DFT results

* CsIn2Sb2 (I4/mmm, tetragonal): r2SCAN+rVV10 calculated density 5.46 g/cm3, crystal binding energy relative to isolated atoms 2.73 eV per atom, density of states at the Fermi energy 0.156 per eV per atom
* Cu3SSe2 (Amm2, orthorhombic): PBEsol square-wire resistivity ρ (w = 8 nm, T = 300 K) 32.1 μΩ·cm
* C3Ca2Li2O9 (Amm2, orthorhombic): r2SCAN (remark: with a line 96% as strong at 1501 cm⁻¹) position of the strongest IR band 1437 cm^-1
* RaZrO3 (Pm-3m): r2SCAN+rVV10 calculated density 8.00 g/cm3, energy relative to competing phases -57 meV atom⁻¹, crystal binding energy relative to isolated atoms 6.84 eV per atom
* LaTh2 (I4/mmm, tetragonal): linear response in r2SCAN EPC constant λ calculated with r2SCAN 1.57
* B2Nb2Ti (P4/mbm, tetragonal): anisotropic Eliashberg theory in PBEsol Tc obtained by solving the anisotropic Eliashberg equations 0.6 K
* NaCl-type GeTh: r2SCAN calculated density 8.95 g/cm3, energy relative to competing phases -153 meV atom⁻¹, crystal binding energy relative to isolated atoms 5.82 eV per atom, density of states at the Fermi energy 0.24 per eV per atom; vs observed: density 9.15 g/cm³ (NaCl type, pycnometry)
* BLi2O3Tl (Pmmn, orthorhombic): r2SCAN atomic volume 11.0 Å^3/atom
* lithium azide (LiN3): HSE06 calculated E_gap 5.07 eV
* LiAg2Al (Fm-3m): r2SCAN with the coupling to phonons electronic specific heat coefficient γ calculated with r2SCAN 3.18 mJ/(mol K²)
* B4BaO7 (Pnma, orthorhombic): r2SCAN+rVV10 formation enthalpy -2.87 eV per atom
* Br4Cs2Zn (Pnma, orthorhombic): r2SCAN+rVV10 atomic volume 36.8 Å^3/atom; vs observed: volume 38.24 Å³/atom (diffraction)
* GeIn2Ni3 (P-6m2, hexagonal): r2SCAN calculated density 8.33 g/cm3, energy relative to competing phases 7 meV atom⁻¹, crystal binding energy relative to isolated atoms 4.01 eV per atom, density of states at the Fermi energy 0.57 per eV per atom
* C2O2RbZr3 (P6_3/mmc, hexagonal), wavelength: 633, thickness: 10: r2SCAN smallest principal value of ħω_p 0.31 eV, optical transmission window width above the lowest-energy plasmon 0.08 eV, reflectance R at λ = 633 nm 38 %, localized surface plasmon resonance quality factor −ε1/ε2 at 633 nm 0.00, CIELAB lightness 63, a* 8
* Cu10KSe2 (P4/mmm, tetragonal): r2SCAN calculated density 7.06 g/cm3, energy relative to competing phases 38 meV atom⁻¹, crystal binding energy relative to isolated atoms 3.66 eV per atom, density of states at the Fermi energy 0.27 per eV per atom
* As4GeSiZn2 (P222_1, orthorhombic): r2SCAN electronic contribution to the dielectric constant from r2SCAN 12.00